hexagonal Ir3WY2 (space group P6_3/mmc) | r2SCAN meta-GGA | atomic volume: 18 Å3/atom
triclinic Co3Cs2F12Pb (space group P-1) | r2SCAN+U | atomic volume: 16 Å3/atom
monoclinic AcNa2Se4Y (space group P2/m) | r2SCAN+rVV10 | atomic volume: 28 Å3/atom
MgNi2IrB (space group P4/mmm) | r2SCAN meta-GGA | atomic volume: 12 Å3/atom
Ag4ZnSn (space group P4/mmm) | r2SCAN meta-GGA | atomic volume: 18 Å3/atom
Ba5SnI4 (space group I4/m) | r2SCAN+rVV10 | atomic volume: 43 Å3/atom
tetragonal Ga2PdV (space group P4/mmm) | r2SCAN meta-GGA | atomic volume: 14 Å3/atom
orthorhombic Mg9Rh4Sc11 (space group Cmmm) | r2SCAN meta-GGA | atomic volume: 21 Å3/atom
RuPdSb6 (space group C2/m) | r2SCAN+rVV10 | atomic volume: 25 Å3/atom
tetragonal CuLaP2Rh (space group I-4m2) | r2SCAN meta-GGA | atomic volume: 17 Å3/atom
Y3MgCu4 (space group R-3m) | r2SCAN meta-GGA | atomic volume: 20 Å3/atom
Rh3Zn3Sb (space group R-3m) | r2SCAN meta-GGA | atomic volume: 16 Å3/atom
Ti2IrPd (space group P4/mmm) | r2SCAN meta-GGA | atomic volume: 15 Å3/atom
monoclinic La3Rh7Sb4 (space group C2/m) | r2SCAN meta-GGA | atomic volume: 20 Å3/atom
Sc2CoIr3Si4 (space group P-4m2) | r2SCAN meta-GGA | atomic volume: 15 Å3/atom
trigonal SSe2Y3 (space group P-3m1) | r2SCAN meta-GGA | atomic volume: 23 Å3/atom
monoclinic Cl2NpSe2 (space group C2/m) | r2SCAN+rVV10 | atomic volume: 28 Å3/atom
monoclinic NaO12P4Tb (space group P2_1/c) | r2SCAN meta-GGA | atomic volume: 13 Å3/atom; vs experiment: volume = 12.68 Å³/atom (296 K, diffraction)
rhombohedral platinum tribromide (space group R-3) | r2SCAN+rVV10 | atomic volume: 27 Å3/atom; vs experiment: volume = 27.06 Å³/atom (diffraction)
tetragonal Ag2InS4Sc (space group I-4) | r2SCAN meta-GGA | atomic volume: 24 Å3/atom
monoclinic AuS6Ta2 (space group C2/m) | r2SCAN+rVV10 | atomic volume: 20 Å3/atom
orthorhombic CoSn6Yb3 (space group Cmcm) | r2SCAN meta-GGA | atomic volume: 24 Å3/atom
hexagonal Ge3Ta2Zr3 (space group P6_3/mcm) | r2SCAN meta-GGA | atomic volume: 18 Å3/atom
triclinic Mo4Nb2Ti5 (space group P-1) | r2SCAN meta-GGA | atomic volume: 17 Å3/atom